Calculations on PtNi3SiGe3 (space group Pm, No. 6) (under biaxial strain of +1.6% in the (001) plane) with LDA (VWN) yield a DOS near EF (about ±0.2 eV) of 0.298 states/eV per atom.
Calculations on In2GaSbAs2 (space group P3m1) with PW91 yield a DOS near EF (about ±0.2 eV) of 0.071 states/eV per atom.
With DFT (PBEsol), we obtain for RuCrCoSi (space group F-43m, No. 216) a DOS near EF (about ±0.2 eV) of 0.572 states/eV per atom, a mean carrier speed at the Fermi energy of 1.978 10⁵ m/s, a spin polarisation in the vicinity of the Fermi level of 99.44 %, an isotropic shear modulus μ (Hill approximation) of 79.22 GPa, an aggregate Young's modulus Y (VRH) of 215.8 GPa and a stiffness matrix element C11 of 309.2 GPa.
Calculations on AuVC2O6 (space group R-3, No. 148) with DFT (LDA) yield a DOS near EF (about ±0.2 eV) of 0.520 states/eV per atom, a spin polarisation in the vicinity of the Fermi level of 100 % and a largest atomic spin magnetic moment of 1.802 μ_B.
Calculations on KTi2TaO6 (space group P4mm) (on the lattice of KSc2TaO6) with RPBE yield a DOS near EF (about ±0.2 eV) of 0.195 states/eV per atom, a spin polarisation in the vicinity of the Fermi level of 63.31 % and a largest atomic spin magnetic moment of 1.042 μ_B.
Calculations on Pt3IrAl4 (space group R3, No. 146) with DFT (r2SCAN) yield a DOS near EF (about ±0.2 eV) of 0.431 states/eV per atom.
With DFT (PBEsol), we obtain for VS2 (vanadium disulfide) (space group P-3m1, No. 164) (same cell size and shape as HfS2) a DOS near EF (about ±0.2 eV) of 0.904 states/eV per atom, a mean carrier speed at the Fermi energy of 1.412 10⁵ m/s, a spin polarisation in the vicinity of the Fermi level of 89.48 % and a largest atomic spin magnetic moment of 1.146 μ_B.
Calculations on Th2AsN2 (space group I4/mmm, No. 139) (at a pressure of 2 GPa) with r2SCAN+rVV10 yield a DOS near EF (about ±0.2 eV) of 0.657 states/eV per atom.
With DFT (PBEsol), we obtain for B2 cobalt aluminide (under biaxial strain of +0.5% in the (110) plane) a DOS near EF (about ±0.2 eV) of 0.457 states/eV per atom and a mean carrier speed at the Fermi energy of 3.056 10⁵ m/s.
With DFT (LDA), we obtain for alpha-nickel(II) sulfide (space group P6_3/mmc, No. 194) ((0001) plane strained biaxially by +2%, remaining dimensions unchanged) a DOS near EF (about ±0.2 eV) of 0.631 states/eV per atom, a mean carrier speed at the Fermi energy of 3.685 10⁵ m/s and an energy relative to the unstrained structure of 11.18 meV atom⁻¹.
With DFT (LDA), we obtain for rock-salt mercury telluride (space group Fm-3m, No. 225) a DOS near EF (about ±0.2 eV) of 0.508 states/eV per atom, a mean carrier speed at the Fermi energy of 8.532 10⁵ m/s, an isotropic shear modulus μ (Hill approximation) of 24.13 GPa, an aggregate Young's modulus Y (VRH) of 66.12 GPa, a polycrystalline transverse sound velocity of 1.506 km s⁻¹ and a θD^el of 171.5 K. In experiments on HgTe (F-43m), the shear modulus is 14.7 GPa, the Young's modulus is 39.4 GPa (290 K, Hill average from single-crystal stiffnesses) and the Debye temperature is 142.8 K (from elastic constants, limit T to 0 K).
With DFT (LDA), we obtain for PbZnBiCl (space group P-6m2, No. 187) a DOS near EF (about ±0.2 eV) of 0.272 states/eV per atom.
With PBE+U, we obtain for La2TiBiO6 (space group P4/mmm) (remark: doubtful) a DOS near EF (about ±0.2 eV) of 0.475 states/eV per atom.
With DFT (PBEsol), we obtain for Na4MnN2S (space group P4/mmm, No. 123) (at a pressure of 6 GPa) a DOS near EF (about ±0.2 eV) of 0.210 states/eV per atom.
Calculations on TiS (titanium monosulfide) (space group P-6m2, No. 187) with DFT (r2SCAN) (remark: doubtful) yield a DOS near EF (about ±0.2 eV) of 0.162 states/eV per atom.
Calculations on A15 vanadium-gallium with MS2 yield a DOS near EF (about ±0.2 eV) of 1.693 states/eV per atom.
Calculations on MgNbO3 (space group Pm-3m, No. 221) with DFT (r2SCAN) yield a DOS near EF (about ±0.2 eV) of 0.258 states/eV per atom.
Calculations on W5Ni (space group Cmmm, No. 65) (at a pressure of 7.5 GPa) with LAK yield a DOS near EF (about ±0.2 eV) of 0.591 states/eV per atom.
With vdW-DF, we obtain for ZnSiSb2 (space group P4/mmm, No. 123) a DOS near EF (about ±0.2 eV) of 0.525 states/eV per atom.
With revPBE, we obtain for IrPt3Ge2Si2 (space group Pm, No. 6) (under biaxial strain of +3% in the (001) plane) a DOS near EF (about ±0.2 eV) of 0.285 states/eV per atom.
Calculations on TaNbAsP (space group Cm) (-1.5% biaxial strain in the (010) plane) with DFT (PBE) yield a DOS near EF (about ±0.2 eV) of 0.155 states/eV per atom, an energy relative to the unstrained structure of 6.453 meV atom⁻¹ and a mean in-plane stress σ∥ (positive = tensile) of -4.059 GPa.
With DFT (LDA), we obtain for TiS2 (space group P-3m1) (-3% biaxial strain in the (0001) plane) a DOS near EF (about ±0.2 eV) of 0.247 states/eV per atom, a mean carrier speed at the Fermi energy of 4.381 10⁵ m/s, an energy relative to the unstrained structure of 18.83 meV atom⁻¹ and a mean in-plane stress σ∥ (positive = tensile) of -5.944 GPa.
With DFT (PBEsol), we obtain for BaIn2Al2 (space group Imm2, No. 44) a DOS near EF (about ±0.2 eV) of 0.270 states/eV per atom.
Calculations on La3Ag3Si2Ge (space group P-6, No. 174) (under biaxial strain of +1% in the (0001) plane) with DFT (PBEsol) (remark: doubtful) yield a DOS near EF (about ±0.2 eV) of 0.177 states/eV per atom.